First-principles data

rhombohedral GeO4Zn2, In_Zn defect (site 1 of 2), 1 out of 12 | r2SCAN (remark: doubtful) | energy of substitution 1.39 eV
orthorhombic Ge6MoV2 (space group C222), Vac_V^× defect, 36-atom host supercell, chemical potentials taken from the elemental phases | r2SCAN | defect formation enthalpy ΔHf 1.91 eV
tetragonal AgFRaS (100) (space group P4/nmm), film 8.6 angstroms in thickness | HSE06 | calculated min. direct gap 2.435 eV
monoclinic Ba2Pt3 (space group C2/c), V_Pt^× defect (site 2 of 2), simulation box of 30 atoms | PBEsol | D(E) averaged from about 0.4 eV below to about 0.4 eV above EF 0.392 states/eV per atom
In2PSb (space group P-3m1), (10-10) surface, 3.4 Å film | PBEsol (remark: doubtful) | D(E) averaged from about 0.2 eV below to about 0.2 eV above EF 0.388 states/eV per atom
orthorhombic ordered Hg0.5Zn0.5Te (space group Pna21) | PET-MAD-S 1.6 (machine-learned potential) | V/N 31.8 A^3/atom
orthorhombic Al12Nb2TiW (space group Cmm2), V_Nb^× defect (site 1 of 2), simulation box of 48 atoms | r2SCAN | D(E) averaged from about 0.4 eV below to about 0.4 eV above EF 0.239 states/eV per atom
rhombohedral CoIr3Ti2 (space group R-3m) | LDA | D(E) averaged from about 0.4 eV below to about 0.4 eV above EF 1.338 states/eV per atom
Ni13Al3 (space group Amm2), Si substituting for Al (next to 2 Al and 10 Ni), 1 in 6 | r2SCAN (remark: doubtful) | energy of substitution -0.01 eV
tetragonal Pd8Pt (space group I4/mmm), B_i^× defect, simulation box of 27 atoms | HSE06 | D(E) averaged from about 0.4 eV below to about 0.4 eV above EF 1.138 states/eV per atom
tetragonal Ga2Se3 (space group I41md), V_Se^× defect (3-fold site), 40-atom host supercell, Ga-rich regime | r2SCAN | defect formation enthalpy ΔHf 1.17 eV
LiCl (space group P42/mnm) | r2SCAN | V/N 21.3 A^3/atom [measured: LiCl (Fm-3m): volume = 17.00 Å³/atom (diffraction)]
orthorhombic Ga5NiPdSr (010) (space group Imm2), film 10.7 angstroms in thickness | r2SCAN | D(E) averaged from about 0.2 eV below to about 0.2 eV above EF 0.463 states/eV per atom
monoclinic AgHg2InSSe3 (space group Cm) | r2SCAN | calculated electronic band gap 0.00 eV
tetragonal AgCoZr4 (space group P4/mcc), Nb_Zr defect, 1 out of 16 | r2SCAN+SOC | energy of substitution 0.45 eV
tetragonal FeScSi (space group P4/nmm) | r2SCAN (remark: without LO-TO splitting) | highest-frequency Γ mode without LO–TO splitting 409 cm^-1
orthorhombic ordered Al0.5Ga0.5O (space group Imm2) | MACE-MPA-0 (machine-learned potential) (remark: doubtful: the cell and its end members may not have kept one structure) | formation energy referenced to the Immm phases of GaO and AlO -39.82 meV atom⁻¹
trigonal As2CaCu2 (11-20) (space group P-3m1), film 8.0 angstroms in thickness | PET-OMAD-S (machine-learned potential) | surface energy 0.74 J m-2
tetragonal Ag2KPSe4 (space group I-42m) | HSE06 | calculated widest band gap in the vicinity of the Fermi level 1.446 eV | calculated energy of the lowest unoccupied state relative to the highest occupied state 1.446 eV
Y5Te (space group P4/mmm), (110) surface, 10.7 Å film | LDA | D(E) averaged from about 0.2 eV below to about 0.2 eV above EF 1.396 states/eV per atom
KZn2BO3Br2 (space group R32), Sb substituting for Zn, 1 in 14 | PBEsol | energy of substitution 3.41 eV
YAu2 (space group I4/mmm), In substituting for Au, 1 in 18 | r2SCAN | D(E) averaged from about 0.4 eV below to about 0.4 eV above EF 0.341 states/eV per atom
rhombohedral MnO6V2Zr (space group R3) | MS1 | maximum atom-resolved spin moment 4.477 μ_B
triclinic ordered Sn1.5Si0.5C (space group P1) | PBEsol | D(E) averaged from about 0.4 eV below to about 0.4 eV above EF 0.205 states/eV per atom